First-principles data

Co1 Fe1 Ga1 in P3m1, no. 156
functional: LDA
calculated energy gap: 0.00 eV

Cs3MoO3F3 in R3
functional: HSE
effective mass of electrons: 2.71 m_0

ordered Ba₀.₅Sr₀.₅TiO₃ in R3m, no. 160
functional: LDA
remark: doubtful
hole conductivity effective mass (directional harmonic mean): 1.327 m_0

A15 Cr₃Pt
functional: r²SCAN
average DOS within approximately ±0.2 eV of the Fermi level: 1.407 states/eV per atom

ReMoS2Se2 in R3m
functional: r2SCAN+D3(BJ)
formation energy: -0.57 eV atom⁻¹

KAt (potassium astatide) in Fm3̄m, no. 225
functional: mBJ+SOC
calculated direct band gap: 3.728 eV

Pd2AuTe6 in P-31m
functional: PET-OMat-S (machine-learned potential)
volume: 25.7 Å³ per atom

Ca3HfMn2O9 in P-3m1
functional: SevenNet-l3i5 (machine-learned potential)
volume: 11.9 Å³ per atom

Mo4 Pt1 Rh1 in F4̄3m, no. 216
functional: TM
average DOS within approximately ±0.2 eV of the Fermi level: 0.826 states/eV per atom

PbCd2ZnSe4 in P1
functional: HSE
volume: 27.2 Å³ per atom

Co1 Ru2 Y2 in Immm, no. 71
functional: r²SCAN
average DOS within approximately ±0.2 eV of the Fermi level: 0.578 states/eV per atom
DOS spin polarization near E_F: -10.42 %
G_VRH: 37.95 GPa
VRH-averaged elastic modulus E: 102.8 GPa
maximum spin magnetic moment on a single atom: 1.747 μB
Poisson's ratio (Hill): 0.354

Ca1 H1 Mg1 P1 in R3̄m, no. 166, +1% biaxial strain parallel to (0001)
functional: PET-MAD-S 1.6 (machine-learned potential)
volume: 18.8 Å³ per atom

As2 Ca1 In4 in C2/m, no. 12
functional: PET-OMat-S (machine-learned potential)
frequency of the lowest Γ-point optical mode (negative values denote imaginary frequencies): 33.63 cm-1

Fe1 Ni1 Pd1 in Cmcm, no. 63
functional: GGA-PBEsol
volume: 12.2 Å³ per atom

Ge1 N4 Si1 Zr1 in Imma, no. 74, +1% biaxial strain parallel to (001)
functional: r²SCAN
unit-cell parameter a: 6.015 angstrom
length of lattice vector b: 6.031 angstrom
c-axis lattice parameter: 8.365 angstrom
volumetric mass density: 5.428 g/cm³
average nearest-neighbor distance: 1.897 angstrom
shortest bond length from N to its first coordination sphere: 1.762 angstrom

La2GeI2 in R-3m, at 8 GPa
functional: rev-vdW-DF2
unit-cell parameter a: 4.205 angstrom
c-axis lattice parameter: 30.34 angstrom
volumetric mass density: 6.480 g/cm³
average nearest-neighbor distance: 3.038 angstrom
shortest bond length from I to its first coordination sphere: 3.166 angstrom
distance from iodine to the furthest atom in its first coordination sphere: 3.166 angstrom
experiment: La2GeI2 (3-layer polytype, R-3m) at ambient pressure: a = 4.465, c = 32.591 Å (diffraction)

Cs2K3AuO2Te in P-4m2, on the lattice of K3Rb2AuO2Te
functional: TM
remark: doubtful
hole conductivity effective mass (directional harmonic mean): 1.402 m_0

C9 Cl5 N1 in P1̄, no. 2
functional: SevenNet-0+D3(BJ) (machine-learned potential)
formation energy: 0.20 eV atom⁻¹

Os3 W1 in Pmmn, no. 59
functional: GGA-PBEsol
compression modulus: 401 GPa

15R-carborundum in R3m, no. 160, ε_[11̄00] = +1.6%, uniaxial
functional: M05
calculated direct band gap: 4.985 eV
experiment: unstrained SiC (cubic, F-43m): smallest direct gap 6.0 eV (300 K)

Al4 Ga2 P3 Sb3 in P4̄m2, no. 115
functional: PBEsol+D3(BJ)
calculated energy gap: 0.44 eV

FeSi-type ruthenium monosilicide, +0.75% biaxial strain parallel to (111)
functional: GGA-PBEsol
volume: 13.0 Å³ per atom

willemite-II trisilicon tetranitride in I4̄3d, no. 220, +1.5% biaxial strain parallel to (001)
functional: r²SCAN
calculated energy gap: 4.58 eV
experiment: unstrained Si3N4 (amorphous): band gap 5.0 eV (stoichiometric)

Al1 La2 Sc1 Se6 in Fm3̄m, no. 225
functional: GGA-PBEsol
effective mass of electrons: 0.40 m_0

NiAgCu2 in P2/m
functional: SevenNet-0 (machine-learned potential)
remark: without LO-TO splitting
maximum zone-center phonon frequency (no LO-TO splitting): 251 cm-1

C₆H₃F₃ in C2/c, no. 15, under 4.5 GPa
functional: HSE06+D3(BJ)
calculated energy gap: 5.30 eV

Ba1 F1 Li1 Te1 in P4/nmm, no. 129
functional: PET-MAD-S 1.6+D3(BJ) (machine-learned potential)
elastic stiffness coefficient c44: 31.31 GPa
Poisson's ratio (Hill): 0.236
aggregate compressional wave velocity V_P: 3.857 km/s
shear sound speed (polycrystalline): 2.267 km/s
elastic Debye temperature θ_D: 258.6 K

As4 Ca1 Ir4 La1 in P4/mmm, no. 123
functional: LAK
formation energy: -0.70 eV atom⁻¹

Co1 Ni2 Pt1 Si5 in P3m1, no. 156
functional: HSE
remark: doubtful: it includes the strain energy of another functional's geometry
formation energy: -0.34 eV atom⁻¹

SiO₂ (silicon(IV) oxide) in P2₁2₁2₁, no. 19, +1% biaxial strain parallel to (010)
functional: BKS (force field)
strain energy per atom: 0.426 meV atom⁻¹
average in-plane stress (σ_xx + σ_yy)/2 (tensile > 0): 0.475 GPa

Na1 O4 Ti2 in Imm2, no. 44
functional: vdW-DF2
formation energy: -3.04 eV atom⁻¹

layered perovskite Sr2RuO4 in I4/mmm
functional: LDA
formation energy: -2.71 eV atom⁻¹